First-principles data

SrIn2 in P63/mmc by r2SCAN meta-GGA => mean atomic volume 29.8 Å³/atom
CaCuAs (calcium copper arsenide) in #194 by r2SCAN meta-GGA => mean atomic volume 19.8 Å³/atom
PbMg2O4 in Fd-3m by r2SCAN meta-GGA => mean atomic volume 11.9 Å³/atom
CsSn6Te8 in Immm by r2SCAN+rVV10 => mean atomic volume 33.8 Å³/atom
YFe4Al intermetallic in #216 by r2SCAN meta-GGA => mean atomic volume 15.0 Å³/atom
Na3AlP2 (sodium aluminum phosphide) in #72 by r2SCAN meta-GGA => mean atomic volume 22.3 Å³/atom; vs experiment: volume = 22.63 Å³/atom (diffraction)
La2ON in R-3m by r2SCAN meta-GGA => mean atomic volume 17.8 Å³/atom
Mg2RuGe (magnesium ruthenium germanide) in #194 by r2SCAN+rVV10 => mean atomic volume 17.3 Å³/atom